Computed values

Ba<sub>3</sub>O<sub>2</sub>Te (P-3m1, #164); r2SCAN meta-GGA (remark: without LO-TO splitting); top optical phonon: 334 cm⁻¹
hexagonal CsVCl3 (P63/mmc); HSE06 hybrid DFT (remark: not the ground state); volume: 29.4 Å³ per atom [measured: volume = 26.79 Å³/atom (diffraction)]
MgSe2 (Pnnm); HLE17; theoretical smallest direct gap: 1.859 eV
silver indium selenide (AgInSe<sub>2</sub>) (P3m1, #156); OFR2; volume: 27.7 Å³ per atom [measured: AgInSe2 (I-42d): volume = 27.00 Å³/atom (diffraction)]